{"compound": "Hg2SiSe4", "space_group": "No. 121", "method": "Boltzmann equation in r2SCAN", "fractional contribution of intermode tunnelling to κ_ph at room temperature from the phonon Boltzmann equation in r2SCAN [%]": 13.14, "highest-to-lowest directional ratio of lattice thermal conductivity κ_l at room temperature obtained by solving the BTE with r2SCAN force constants": 1.08, "κ_lat along the lowest-conductivity axis (T = 300 K, BTE, r²SCAN) [W/(m K)]": 0.63, "average relative linewidth ⟨Γ/ω⟩ at room temperature from the r2SCAN phonon Boltzmann equation [%]": 5.72, "average κ_L (r2SCAN, 300 K) [W/(m K)]": 0.65}
{"compound": "SrCu2O2", "space_group": "I41/amd", "method": "HSEsol", "mean atomic volume [Å³/atom]": 14}
{"compound": "Ba3Tm4O9", "space_group": "R32", "lab value": "Ba3Tm4O9 (R3): volume 16.51 Å³/atom (diffraction)", "method": "r2SCAN", "mean atomic volume [Å³/atom]": 16}
{"compound": "ZrMn6Ge6", "space_group": "P6/mmm", "method": "r2SCAN", "bulk modulus B [GPa]": 145}
{"compound": "MgCd2Te3", "space_group": "No. 9", "method": "r2SCAN", "E_form [eV per atom]": -0.7}
{"compound": "ordered Mg0.6Hg0.4Se", "space_group": "No. 119", "method": "ensemble Monte Carlo (on r2SCAN's valleys corrected by HSE06)", "percentage fall in electron velocity from its maximum on doubling the field [%]": 24, "peak electron drift velocity [10⁷ cm/s]": 1.57, "field E at which electron v_d reaches 90% of v_max [kV/cm]": 35, "MC-simulated electron mobility μ_n along the applied field [cm2/V·s]": 510, "threshold field E_th for peak electron velocity [kV/cm]": 49, "ensemble-averaged electron energy at a field strength of 100 kV/cm [eV]": 0.724}
{"compound": "Co2TiGa", "space_group": "No. 225", "lab value": "saturation moment per atom 0.188 μB (at 4.2 or 5 K)", "method": "r2SCAN", "net spin moment [μB per atom]": 0.0}
{"compound": "AgIn2AsTe2", "space_group": "No. 9", "method": "r2SCAN+rVV10", "E_form [eV per atom]": -0.3}
{"compound": "TlSb3S5", "space_group": "No. 14", "method": "HSE06, with r2SCAN's spin-orbit correction", "calculated band gap energy E_g of the photodiode material [eV]": 2.06}
{"compound": "Cd3BeTe4", "space_group": "P-43m", "method": "r2SCAN, harmonic", "r2SCAN frequency of the lowest optical mode at Γ (negative values denote imaginary frequencies) [cm⁻¹]": 38, "highest q = 0 phonon frequency from the analytic part of the r2SCAN dynamical matrix [cm⁻¹]": 383, "lowest r2SCAN vibrational frequency among modes that double the unit cell (negative for an imaginary mode) [cm⁻¹]": 33, "frequency of the leading phonon instability in r²SCAN (negative, 0 if no mode is unstable) [cm⁻¹]": 0, "highest phonon frequency calculated with r2SCAN [cm⁻¹]": 396, "r²SCAN mean phonon frequency [cm⁻¹]": 136}
{"compound": "YGaO3", "space_group": "No. 148", "system": "(2-1-13) slab", "method": "r2SCAN", "surface energy [J/m^2]": 0.8}
{"compound": "ordered CuGa0.5Al0.5SeS", "space_group": "No. 5", "method": "B3LYP", "net spin moment [μB per atom]": 0.0}